Within HSE06 hybrid DFT, ZrSn2S3Se3 (Cm, no. 8) is found to have a calculated smallest direct gap of 1.439 eV. Within PET-MAD-S 1.6 (machine-learned potential), Ti4Co7Ge6 (Im-3m, no. 229) (uniaxial strain ∥ [111]: +2%) is found to have an energy relative to the unstrained cell of 4.215 meV/atom and a uniaxial stress, positive in tension of 5.160 GPa. Within DFT (PBE), YScAl4N6 (Cm, no. 8) (ε_biax = -1.5% in the (001) plane) is found to have a calculated band gap of 1.46 eV. Within DFT (PBE), TaW4C5 (P-6m2, no. 187) (remark: doubtful: it includes the strain energy of another functional's geometry) is found to have a formation energy of -0.22 eV per atom. KLaRu2O6 (P4/mmm, no. 123) was studied in SevenNet-l3i5 (machine-learned potential), where its elastic constant C44 equals 51.75 GPa, its Poisson's ratio (Hill average) equals 0.343, its longitudinal speed of sound in a polycrystal equals 6.272 km/s, its transverse speed of sound in a polycrystal equals 3.063 km/s and its elastic Debye temperature equals 439.5 K. CsCdBr3 (P63/mmc) (+3.6% shear strain between [11-20] and [1-100]) was studied in CHGNet 0.3.0 (machine-learned potential), where its energy relative to the unstrained cell equals 0.526 meV/atom and its shear stress equals 0.136 GPa. W2VN3 (Immm, no. 71) was studied in revPBE (remark: not the ground state), where its calculated band gap equals 0.00 eV. Measurements on SiO2 (P42/mnm) find an optical gap of 8.75 eV (single crystal, 290 K, optical absorption threshold). Within RPBE, SiO2 (I41/amd, no. 141) is found to have a calculated smallest direct gap of 6.678 eV.